DFT results

r2SCAN+rVV10 gives cesium aluminum titanium oxide (CsAlTi₂O₆) [C2/c, No. 15] a bulk modulus of 86 GPa.
DFT-PBE gives Li2SiO3 [C2/c] a bulk modulus of 144 GPa.
r2SCAN+rVV10 gives sodium chromium oxide (NaCr₂O₄) [P2₁/m, No. 11] a bulk modulus of 97 GPa.
DFT (r2SCAN) predicts that Li3Yb3BiSb2 [P-62m] has a bulk modulus of 40 GPa.
DFT (r2SCAN) gives gadolinium tin carbide (Gd₃SnC) [Pm3̄m, No. 221] a bulk modulus of 81 GPa.
DFT (r2SCAN) gives intermetallic LiLuCd₂ [Fm3̄m, No. 225] a bulk modulus of 51 GPa.
DFT (r2SCAN) predicts that intermetallic Mg₂PdPt [P4/mmm, No. 123] has a bulk modulus of 120 GPa.
DFT (r2SCAN) gives CeCo2P2 [I4/mmm] a bulk modulus of 138 GPa.
DFT (r2SCAN) predicts that intermetallic Re₅Ni [P6̄2m, No. 189] has a bulk modulus of 367 GPa.
DFT (r2SCAN) gives sodium barium aluminum silicide (NaBaAl₂Si₂) [P3̄m1, No. 164] a bulk modulus of 42 GPa.
DFT-PBE predicts that nickel oxide (NiO) [P4₂/mmc, No. 131] has a bulk modulus of 187 GPa. Measurements on NiO (bunsenite, Fm-3m) find a bulk modulus of 195 GPa (adiabatic, compression data refitted with Birch-Murnaghan equation).
DFT (r2SCAN) predicts that iron nickel germanide (FeNiGe) [Cmcm, No. 63] has a bulk modulus of 154 GPa.
r2SCAN+U predicts that bismuth ferrite (BiFeO₃) [Pbam, No. 55] has a bulk modulus of 98 GPa. When BiFeO3 (R3c) is measured, the bulk modulus is 100 GPa (powder, synchrotron XRD in a diamond anvil cell at room temperature).
r2SCAN+rVV10 predicts that silver bismuth telluride (AgBiTe₂) [P3m1, No. 156] has a bulk modulus of 29 GPa.
DFT-PBE predicts that dysprosium ruthenium boride (DyRuB₂) [Pnma, No. 62] has a bulk modulus of 186 GPa.
DFT (r2SCAN) gives intermetallic LaMgNi₄ [F4̄3m, No. 216] a bulk modulus of 118 GPa.
DFT (r2SCAN) gives YRh6SnB2 [Fm-3m] a bulk modulus of 206 GPa.
r2SCAN+rVV10 gives rubidium sulfide (RbS) [Cmce, No. 64] a bulk modulus of 17 GPa.
r2SCAN+rVV10 gives silver strontium oxide (Ag₂SrO₂) [I4₁/amd, No. 141] a bulk modulus of 80 GPa.
DFT (r2SCAN) gives titanium ruthenium arsenide (Ti₃Ru₄As) [P4/mmm, No. 123] a bulk modulus of 231 GPa.
DFT (r2SCAN) gives RbPbLu4Te4 [R-3m] a bulk modulus of 45 GPa.
DFT (r2SCAN) gives intermetallic TiCd [Pm3̄m, No. 221] (non-spin-polarized) a bulk modulus of 105 GPa.
DFT (r2SCAN) predicts that CsScMo2O8 [P-3m1] has a bulk modulus of 29 GPa.
r2SCAN+rVV10 gives potassium thallium selenide (K₂Tl₈Se₅) [C2, No. 5] a bulk modulus of 20 GPa.
DFT (r2SCAN) predicts that thallium vanadium sulfide (TlV₂S₄) [Imm2, No. 44] has a bulk modulus of 47 GPa.
r2SCAN+rVV10 gives TlSnF3 [P1] a bulk modulus of 21 GPa.
DFT (r2SCAN) gives AuCe₂N₂Br [P2₁/m, No. 11] a bulk modulus of 74 GPa.
DFT (r2SCAN) predicts that Ni2NbAl [Fm-3m] has a bulk modulus of 199 GPa.
DFT (r2SCAN) predicts that CaNiGe [Pnma] (no spin) has a bulk modulus of 82 GPa.
DFT-PBE gives TbPt2Ge [Pnma] a bulk modulus of 135 GPa.
DFT (r2SCAN) predicts that intermetallic NaSrGa₂Sn₂ [P6₃/mmc, No. 194] (non-spin-polarized) has a bulk modulus of 38 GPa.
DFT-PBE predicts that intermetallic HfAuGa [P6̄m2, No. 187] has a bulk modulus of 126 GPa.